Computed values

rhombohedral SrCaPt$_3$O$_8$ [R3m], uniaxially strained by -2.4% along [11-20] / DFT (PBE) / volume 14 Å³ per atom
Sn3S2Se4 [P-3m1], P-3m1 order with 33% unlike pairs / DFT-LDA (remark: doubtful: it includes the strain energy of another functional's geometry) / energy relative to the P3m1 order 0.233 meV/atom
cubic RbKCa$_2$F$_6$ [Fm-3m], uniaxially strained by +1% along [001] / DFT (r2SCAN) / energy relative to the unstrained cell 0.439 meV/atom / uniaxial stress, positive in tension 1.140 GPa
monoclinic PbSbS$_2$Br [C2/m] / SevenNet-l3i5 (machine-learned potential) / volume 30 Å³ per atom
Ga [I-43d] / DFT (PBEsol) / density of states within about 0.2 eV of the Fermi level 0.393 states/eV per atom
tetragonal CsNi$_4$F$_{13}$ [I-4] / PBE+U / magnetic moment 0.0 μB per atom
orthorhombic ordered Mg$_{0.25}$Zn$_{0.75}$O [Imm2] / DFT (PBEsol) / volume 11 Å³ per atom
Li4NH [I41/a], -1% biaxial strain in the (100) plane / DFT (PBEsol) / energy relative to the unstrained cell 0.047 meV/atom / mean in-plane stress, positive in tension -0.352 GPa
SrGa2 [P6/mmm], -4.5% uniaxial strain along [1-100], other dimensions held / optB88-vdW (remark: doubtful) / energy relative to the unstrained cell 20.40 meV/atom
GaAlSb2 [R3m], +2% biaxial strain in the (0001) plane, other dimensions held / LAK / theoretical smallest direct gap 0.495 eV
orthorhombic ordered SnS$_{0.5}$Se$_{0.5}$ [Pmn2$_1$] / rVV10 / hole mass (harmonic mean over directions) 0.300 m_e
Hf2ZrTiO8 [P-42m], -0.75% uniaxial strain along [100] / PET-OMAD-S (machine-learned potential) / volume 11 Å³ per atom
monoclinic ordered Mg$_{0.25}$Cd$_{0.75}$Te [Cm], biaxially strained by -1.2% in the (010) plane / DFT (PBEsol) / energy relative to the unstrained cell 1.919 meV/atom / mean in-plane stress, positive in tension -0.686 GPa
monoclinic ordered Ba$_{0.5}$Ca$_{0.5}$Sb$_2$ [Pm] / PET-OMAD-S (machine-learned potential) / lowest optical phonon at the zone centre (negative if imaginary) 45.60 cm⁻¹
monoclinic NbSnS$_4$ [C2/m], (100) biaxial strain, ε$_∥$ = +2.4%, ε$_⊥$ = 0 / PBE+D3(BJ) / mean distance to the nearest neighbour 2.504 Å / shortest distance from S to its first shell of neighbours 2.467 Å / longest distance from S to its first shell of neighbours 2.672 Å
wurtzite gallium antimonide [P6$_3$mc] / DFT (PBEsol) / volume 29 Å³ per atom
Ag6GaSb [Pmm2] / PBE+D3(BJ) / density of states within about 0.2 eV of the Fermi level 0.277 states/eV per atom
bixbyite indium(III) oxide, biaxially strained by -3% in the (001) plane / DFT (r2SCAN) (remark: doubtful) / hole mass (harmonic mean over directions) 3.165 m_e
WN2 [P-6m2], -1% uniaxial strain along [1-100] / DFT (PBE) / volume 10 Å³ per atom; vs measured: unstrained WN2 (R-3m): volume = 13.18 Å³/atom (diffraction)
orthorhombic Ga$_2$AlAs$_3$ [Imm2] / revPBE / hole mass (harmonic mean over directions) 0.145 m_e
TiTaNb5N7 [Cm] / MACE-MPA-0 (machine-learned potential) / shear modulus (Hill average) 79.17 GPa / Young's modulus (Hill average) 217.9 GPa / Poisson's ratio (Hill average) 0.376 / longitudinal speed of sound in a polycrystal 6.767 km/s / transverse speed of sound in a polycrystal 3.018 km/s / elastic Debye temperature 458.6 K
GaAl3P3As [R3m], +2.4% uniaxial strain along [0001] / MACE-MPA-0 (machine-learned potential) / volume 22 Å³ per atom
tetragonal BaCaLuAsO$_6$ [P4$_2$/mmc] / HSE06@PBE / theoretical smallest direct gap 4.875 eV
InGaAlP3 [P3m1], on the lattice of InGaAlAs3 / rSCAN / theoretical smallest direct gap 1.018 eV
rhombohedral ordered W$_{0.25}$Mo$_{0.75}$ [R-3m], uniaxially strained by +2.4% along [1-100] / EAM (force field) / energy relative to the unstrained cell 9.025 meV/atom / uniaxial stress, positive in tension 7.550 GPa
tetragonal Mg$_2$ZnO$_3$ [I4/mmm] / optB88-vdW / hole mass (harmonic mean over directions) 0.906 m_e
trigonal Rb$_2$LiRhCl$_6$ [P-3m1] / DFT (PBE) (remark: doubtful: it includes the strain energy of another functional's geometry) / formation energy -1.5 eV per atom
InAlN2 [P3m1] / DFT-LDA (remark: doubtful: it includes the strain energy of another functional's geometry) / energy relative to the I-42d structure 89.90 meV/atom
cubic aluminum antimonide [F-43m], uniaxially strained by -1% along [111] / DFT (PBEsol) / lattice constant a 6.157 Å / density 4.233 g/cm³ / mean distance to the nearest neighbour 2.658 Å / shortest distance from Sb to its first shell of neighbours 2.658 Å / longest distance from Sb to its first shell of neighbours 2.669 Å / mean transverse strain 0.227 %; vs measured: unstrained AlSb (cubic, F-43m): density = 4.26 g/cm³ (298 K); unstrained AlSb (zincblende, F-43m): a = 6.136 Å (298 K)
trigonal Au$_3$CuSn$_4$ [P-3m1] / revPBE / volume 24 Å³ per atom
trigonal Cd$_3$Zn$_3$S$_5$Se [P3m1], uniaxially strained by +2% along [11-20] / DFT-LDA / volume 22 Å³ per atom
cubic IrCu [Pm-3m] / DFT (PBEsol) / bulk modulus 270 GPa